According to PET-OMAD-S (machine-learned potential), WAsO4 (Amm2) has an atomic volume of 15.8 Å³/atom.
According to vdW-DF3-opt1, CaZnGa<sub>6</sub> (P4/mmm, tetragonal) (remark: doubtful: it includes the strain energy of another functional's geometry) has a formation energy from the elements of -0.15 eV/atom.
According to r²SCAN+rVV10, Zr<sub>6</sub>Ni<sub>2</sub>ON (C2/m, monoclinic) has a formation energy from the elements of -1.27 eV/atom.
According to DFT (r2SCAN), Y<sub>4</sub>Te<sub>3</sub>Se<sub>4</sub> (C2/m, monoclinic) has a m<sub>e</sub>* of 0.55 m0.
At the AM05 level, LaCuGa<sub>2</sub> (R-3m, rhombohedral) shows a formation energy from the elements of -0.49 eV/atom.
According to DFT (LDA), In2GaAlSb4 (I-4) (remark: doubtful: it includes the strain energy of another functional's geometry) has a formation energy from the elements of -0.11 eV/atom.
According to hybrid DFT (HSE06), Zr4In3 (P6/mmm) has an atomic volume of 22.1 Å³/atom.
At the DFT (r2SCAN) level, Pd<sub>2</sub>AuIn (P4/mmm, tetragonal) shows a formation energy from the elements of -0.48 eV/atom.
At the PBEsol+DMFT level, SrRuIrAs<sub>2</sub> (I-4m2, tetragonal) shows a theoretical energy band gap of 0.00 eV.
At the hybrid DFT (HSE06) level, Ba2ScTaO6 (P4/mmm) (remark: without LO-TO splitting) shows a highest phonon wavenumber at q = 0 (without LO–TO splitting) of 802 cm-1.
According to vdW-DF-cx, Ta2Co (I4/mcm) (-2% biaxial strain in the (110) plane) (remark: doubtful: the average over energy may be far from the value at the Fermi level itself, and can even change the other way) has a D(E) averaged from about 0.2 eV below to about 0.2 eV above E<sub>F</sub> of 0.833 states/eV per atom.
According to hybrid DFT (HSE06), V<sub>2</sub>Os<sub>3</sub> (I4/mmm, tetragonal) (remark: without LO-TO splitting) has a highest phonon wavenumber at q = 0 (without LO–TO splitting) of 356 cm-1.
According to DFT (PBEsol), BaLu<sub>2</sub>Se<sub>3</sub> (P-3m1, trigonal) (remark: without LO-TO splitting) has a highest phonon wavenumber at q = 0 (without LO–TO splitting) of 185 cm-1.
At the vdW-DF-C09 level, NaYSeTe (I2<sub>1</sub>2<sub>1</sub>2<sub>1</sub>, orthorhombic) (-1.6% biaxial strain in the (001) plane) shows a theoretical minimum direct band gap of 2.522 eV.
According to PET-MAD-S 1.6+D3(BJ) (machine-learned potential), 4H-SnS<sub>2</sub> has a lattice thermal conductivity at 300 K, averaged over x, y and z of 9.165 W/m-K, a lattice contribution to the thermal conductivity normal to the c axis at 300 K of 13.09 W/m-K, a lattice thermal conductivity parallel to c (300 K) of 1.319 W/m-K and a mean κ<sub>lat</sub> of the monoisotopic crystal at T = 300 K of 9.374 W/m-K. As measured, SnS2 (P-3m1) has a thermal conductivity of 3.45 W/(m K) (nanostructure, 16 nm, in the basal plane, 295 K, microfabricated thermoelectric measurement platform).
At the hybrid DFT (HSE06) level, Ca<sub>2</sub>ZnNiRu (Cm, monoclinic) shows a theoretical energy band gap of 0.00 eV.
According to MACE-MPA-0 (machine-learned potential), Ca<sub>2</sub>SnS<sub>3</sub> (P-3m1, trigonal) has an atomic volume of 24.3 Å³/atom.
At the vdW-DF3-opt1 level, SnGeBi<sub>2</sub>S<sub>5</sub> (R3m, rhombohedral) shows an atomic volume of 24.4 Å³/atom.
At the DFT (PBEsol) level, NiCu2Pt (P4/mmm) shows a c<sub>13</sub> of 185.3 GPa, a c<sub>33</sub> of 263.6 GPa, a c<sub>44</sub> of 103.7 GPa, a polarization-averaged intraband plasma energy of 6.031 eV, a ħω_p,ab of 6.378 eV and a Drude ħω_p (c-axis component) of 5.269 eV.
According to DFT (PBEsol), GaSn<sub>3</sub>C<sub>3</sub>N (Pm, monoclinic) has an atomic volume of 14.8 Å³/atom.
According to hybrid DFT (HSE06), HfZn<sub>3</sub> (I4/mmm, tetragonal) has a theoretical energy band gap of 0.00 eV.
At the DFT (r2SCAN) level, ordered MgSe<sub>0.5</sub>Te<sub>0.5</sub> (R3m, rhombohedral) shows a relative energy vs. the P3m1 polymorph of 3.82 meV/atom.
According to DFT (r2SCAN), Ba<sub>3</sub>MgCd<sub>2</sub>O<sub>6</sub> (C2, monoclinic) has an atomic volume of 18.6 Å³/atom.
According to HISS, Ti<sub>2</sub>VSi<sub>3</sub> (Amm2, orthorhombic) has a theoretical energy band gap of 0.00 eV.
According to r²SCAN+D4, Ga<sub>2</sub>SiS (I-42d, tetragonal) (+1% uniaxial strain along [100]) has an atomic volume of 21.3 Å³/atom.
At the DFT (PBEsol) level, Ta<sub>2</sub>CrIr (P4/mmm, tetragonal) (remark: without LO-TO splitting) shows a highest phonon wavenumber at q = 0 (without LO–TO splitting) of 272 cm-1.
At the vdW-DF-cx level, ScPdAs (F-43m, cubic) shows a c<sub>44</sub> of 55.15 GPa, a Poisson's ratio ν<sub>H</sub> in the Hill approximation of 0.341, a longitudinal sound speed in the polycrystalline material of 4.948 km s⁻¹, a transverse sound velocity v<sub>t</sub> of the polycrystalline aggregate of 2.429 km s⁻¹ and an elastic-constant Debye temperature T<sub>D</sub> of 305.1 K.
According to DFT (r2SCAN), ScInO3 (Pna21) has an average ε<sub>∞</sub> of 4.553 and a mean long-wavelength refractive index of 2.134.
According to MACE-MPA-0 (machine-learned potential), CaZrSi2O7 (C2) has an atomic volume of 12.9 Å³/atom. Measurements on it find a volume of 12.38 Å³/atom (diffraction).
According to r²SCAN+D4, CdZn<sub>2</sub>S<sub>2</sub>Se (Imm2, orthorhombic) has an atomic volume of 22.1 Å³/atom.
At the WC level, AgCNS (Pnnm, orthorhombic) (remark: doubtful: it includes the strain energy of another functional's geometry) shows a formation energy from the elements of 0.28 eV/atom. Experimentally, AgCNS (C2/c) has a formation enthalpy of 88 kJ/mol (298 K).
At the CHGNet 0.3.0+D3(BJ) (machine-learned potential) level, Cd2SeTe (R3m) (-2% uniaxial strain along [0001]) shows a total energy per atom referenced to zero strain of 0.468 meV/atom and a uniaxial stress (tension positive) of -0.186 GPa.